{"compound": "stannite Ag2CdS4Sn", "method": "DFT-HSE06", "theoretical least direct gap [eV]": 1.31}
{"compound": "Ag2MgSe4Sn", "space_group": "I-42m", "method": "DFT-HSE06", "theoretical least direct gap [eV]": 1.02, "theoretical band gap with spin-orbit coupling [eV]": 0.94}
{"compound": "C6H5N3", "space_group": "P21/m", "method": "DFT-HSE06", "theoretical least direct gap [eV]": 3.92}
{"compound": "PrAlTeO6", "space_group": "P-31c", "method": "DFT-HSE06", "remark": "4f levels left out", "theoretical least direct gap [eV]": 5.72, "theoretical band gap with spin-orbit coupling [eV]": 5.59}
{"compound": "CuC3H6S3I", "space_group": "P-1", "method": "DFT-HSE06", "theoretical least direct gap [eV]": 2.38}
{"compound": "C2CaO6Sr", "space_group": "Pmc21", "method": "DFT-HSE06", "theoretical least direct gap [eV]": 6.37}
{"compound": "wolframite-type scandium niobate", "space_group": "P2/c", "method": "DFT-HSE06", "theoretical least direct gap [eV]": 5.22, "density [g/cm³]": 4.83, "energy above competing phases [meV/atom]": -51, "measured": "band gap 4.8 eV (monoclinic wolframite-type, powder, UV-vis diffuse reflectance)"}
{"compound": "tetragonal ruthenium sesquisilicide", "space_group": "P-4c2", "method": "DFT-HSE06", "theoretical least direct gap [eV]": 0.87, "theoretical band gap with spin-orbit coupling [eV]": 0.86, "measured": "band gap 0.44 eV (tetragonal (high-temperature), high-temperature phase, from resistivity, resistivity vs temperature), band gap 0.44 eV (tetragonal, high-temperature phase, above 1200 K, high-temperature resistivity)"}
{"compound": "Lu3O7Sb", "space_group": "Cmcm", "method": "HSEsol", "theoretical least direct gap [eV]": 5.06, "theoretical band gap with spin-orbit coupling [eV]": 4.74, "density [g/cm³]": 9.27, "energy above competing phases [meV/atom]": -31}
{"compound": "scheelite scandium vanadate", "method": "PBE0", "theoretical least direct gap [eV]": 4.88, "density [g/cm³]": 4.27, "energy above competing phases [meV/atom]": 45, "measured": "ScVO4 (I41/amd): optical gap 3.49 eV (77 K, lowest band of the luminescence excitation spectrum), density 3600 kg/m³"}
{"compound": "kesterite copper zinc germanium selenide", "system": "spin-paired calculation", "method": "r2SCANh", "theoretical least direct gap [eV]": 1.01, "density [g/cm³]": 5.55, "measured": "Cu2ZnGeSe4 (tetragonal): density 5.54 g/cm³; Cu2ZnGeSe4 (I-4): band gap 1.38 eV (powder, diffuse reflectance)"}
{"compound": "BiGa2P", "space_group": "I-42d", "method": "DFT-HSE06", "theoretical least direct gap [eV]": 0.44, "theoretical band gap with spin-orbit coupling [eV]": 0.15}